Computed values

With HSE06+D3(BJ), we obtain for YInSb2S8 (space group C2/m) a formation energy per atom of -0.76 eV per atom.
Calculations on MgSnPSb (space group I212121) with PBEsol yield a m$_{h}$* (harmonic average over directions) of 0.144 m_0, a polycrystalline shear modulus in the Voigt-Reuss-Hill approximation of 19.80 GPa, a Hill Young's modulus E$_{H}$ of 52.02 GPa, a Poisson's ratio (Hill) of 0.314 and a longitudinal wave speed c$_{L}$ in a polycrystal of 4.155 km/s.
Calculations on F (space group I4/m) (pressurized to 1 GPa) with PBEsol+D3(BJ) yield a volume of 13.1 Å³ per atom.
Calculations on HgZn2CdTe4 (space group Pm) with optB88-vdW yield a m$_{h}$* (harmonic average over directions) of 0.087 m_0.
With r2SCAN, we obtain for AlCuZr (space group P6$_{3}$/mmc) (fixed TiCuAl cell) (remark: doubtful) a room-temperature resistivity of 39.0 μΩ cm.
With r²SCAN+SOC, we obtain for Pd2In3 (space group P-3m1) (-2.4% uniaxial strain along [0001]) a volume of 19.8 Å³ per atom.
With PBEsol+D3(BJ), we obtain for AlAs$_{4}$Ga$_{2}$In$_{3}$P$_{2}$ (space group P1) a volume of 23.8 Å³ per atom.
Calculations on Ge$_{2}$IrPt$_{5}$Si (space group Amm2) with OFR2 yield a formation energy per atom of -0.37 eV per atom.
Calculations on Ag$_{3}$Ga$_{2}$InTe$_{6}$ (space group C2) with HSE06 (remark: doubtful: it includes the strain energy of another functional's geometry) yield a ΔH$_{mix}$ relative to AgGaTe$_{2}$ (P$\bar{4}$m2) and AgInTe$_{2}$ (P$\bar{4}$m2) of -1.127 meV per atom.
With PET-OMAD-S (machine-learned potential), we obtain for ordered SnSe$_{0.6}$Te$_{0.4}$ (space group C2/m) a volume of 28.1 Å³ per atom.
Calculations on CaReF6 (space group R-3) (+2% biaxial strain in the (11-20) plane, other dimensions held) with HSEsol yield a computed VBM–CBM gap of 3.86 eV.
With PBEsol, we obtain for CoCuSn4 (space group P4/mmm) a formation energy per atom of -0.07 eV per atom.
With PET-MAD-S 1.6 (machine-learned potential), we obtain for ScTlGeI6 (space group P312) (remark: without LO-TO splitting) a highest Γ-point phonon frequency of 201 cm-1.
Calculations on HfMgPtZn (space group F$\bar{4}$3m) with HSE06 yield an electronic density of states near the Fermi level (within about 0.2 eV) of 0.362 states/eV per atom and a Fermi velocity averaged over the Fermi surface of 5.093 10⁵ m/s.
With HSE06, we obtain for C$_{3}$NbTaV (space group P$\bar{3}$m1) (remark: without LO-TO splitting) a highest Γ-point phonon frequency of 708 cm-1.
With HSEsol, we obtain for F$_{6}$NiSn (space group R$\bar{3}$) (pressurized to 5 GPa) (remark: without LO-TO splitting) a highest Γ-point phonon frequency of 648 cm-1.
Calculations on NaRhF6 (space group R-3) (-0.8% biaxial strain in the (0001) plane) with r2SCAN yield a net magnetization of 0.25 μB per atom.
With r2SCAN, we obtain for PbSSeZn (space group P3m1) a mass per unit volume of 6.240 g cm⁻³, a mean nearest-neighbour distance of 2.480 angstrom, a cell length a of 4.085 angstrom, a unit cell dimension c of 7.065 angstrom and a mean distance between the zinc site and the 4 closest atoms of 2.460 angstrom.
Calculations on Cu$_{2}$In (space group Cmcm) (biaxially strained by +0.5% in the (001) plane) with r2SCAN yield an electronic density of states near the Fermi level (within about 0.2 eV) of 0.268 states/eV per atom, a ΔE vs. the undeformed cell of 0.217 meV per atom and a mean in-plane stress σ$_{∥}$ (positive = tensile) of 0.428 GPa.
With LAK, we obtain for C$_{4}$HfSi$_{3}$ (space group R3m) a computed VBM–CBM gap of 1.77 eV.
With PBEsol, we obtain for C$_{3}$Nb$_{2}$Ta$_{4}$ (space group P3m1) a room-temperature resistivity of 19.0 μΩ cm.
With LDA, we obtain for CdZn5Te6 (space group R3m) a conduction-band effective mass of 0.07 m_0.
Calculations on MnPd$_{8}$ (space group I4/mmm) with r2SCAN yield a mass per unit volume of 11.22 g cm⁻³, a mean nearest-neighbour distance of 2.740 angstrom, a cell length a of 8.296 angstrom, a unit cell dimension c of 3.898 angstrom and a mean distance between the palladium site and the 12 closest atoms of 2.765 angstrom.
Calculations on NiRhTa (space group P6$_{3}$/mmc) with PBEsol (remark: without LO-TO splitting) yield a highest Γ-point phonon frequency of 274 cm-1.
With r²SCAN+D3(BJ), we obtain for MgGeN2 (space group I-42d) a computed VBM–CBM gap of 3.21 eV. In the lab, MgGeN2 (Pna21) shows a band gap of 4.28 eV (film, optical transmittance).
Calculations on ordered Cd$_{0.6}$Hg$_{0.4}$Se (space group I$\bar{4}$m2) (+2% strain applied along the [100] axis) with PBEsol (remark: without LO-TO splitting) yield a highest Γ-point phonon frequency of 184 cm-1.
With LDA, we obtain for CaCl$_{2}$ (space group Fm$\bar{3}$m) a volume of 23.1 Å³ per atom. In the lab, CaCl2 (Pnnm) shows a volume of 28.09 Å³/atom (diffraction).
Calculations on CdZn2HgSeTe3 (space group Cm) (-1% biaxial strain in the (001) plane) with sX-LDA yield a computed VBM–CBM gap of 0.91 eV.
With r2SCAN, we obtain for CsLiO$_{4}$Te (space group F$\bar{4}$3m) (remark: doubtful) a m$_{h}$* (harmonic average over directions) of 2.527 m_0.
With PET-MAD-S 1.6 (machine-learned potential), we obtain for H$_{4}$Na$_{4}$PdPt (space group Cmmm) (remark: without LO-TO splitting) a highest Γ-point phonon frequency of 2013 cm-1.
With r2SCAN, we obtain for A15 SnV$_{3}$ (-1% strain applied along the [110] axis) an electronic density of states near the Fermi level (within about 0.2 eV) of 1.412 states/eV per atom, a ΔE vs. the undeformed cell of 0.426 meV per atom and a uniaxial stress (tension positive) of -0.592 GPa.
Calculations on MgN$_{4}$NiTh$_{2}$ (space group Pmm2) (sheared by +3% between the [001] and [100] axes) with PBEsol yield a lowest optical-branch frequency at the BZ center (negative for an imaginary mode) of 71.23 cm-1.